Computed values

SO₂ (P2₁) was studied in CHGNet 0.3.0+D3(BJ) (machine-learned potential), where its mean atomic volume equals 17.1 Å^3/atom. As measured, SO2 (Aea2) has a volume of 18.45 Å³/atom (143 K, diffraction).

WMo₂Ni (I4/mmm) was studied in PET-OMat-S (machine-learned potential), where its mean atomic volume equals 14.7 Å^3/atom.

Within PBEsol, B₆Sb₅P (P31m) is found to have a mean atomic volume of 16.6 Å^3/atom.

Within r2SCAN, Cd3HgS3Te (Pc) is found to have a mean atomic volume of 27.7 Å^3/atom.

Within PBEsol, In₂Al₃P₂Sb₃ (R3m) is found to have a mean atomic volume of 27.5 Å^3/atom.

FrICl₂ (R3̄m) was studied in r²SCAN+D4, where its mean atomic volume equals 36.6 Å^3/atom.

AgAlSiO₄ (I4̄) was studied in PBEsol, where its mean atomic volume equals 13.3 Å^3/atom.

Within PBE0-1/3+SOC, InPbO₃ (P3̄1m) is found to have a mean atomic volume of 17.8 Å^3/atom.

KMgAgTe₂ (I4̄m2) was studied in r2SCAN, where its mean atomic volume equals 31.1 Å^3/atom.

Li2CdSiSe2Te2 (Fmm2) was studied in SevenNet-0+D3(BJ) (machine-learned potential), where its mean atomic volume equals 25.9 Å^3/atom.

Within BEEF-vdW, Na₂Cu₂ZrTe₄ (C2/m) is found to have a mean atomic volume of 26.4 Å^3/atom.

Within rev-vdW-DF2, CrRh₂Sn (I4/mmm) is found to have a mean atomic volume of 15.0 Å^3/atom.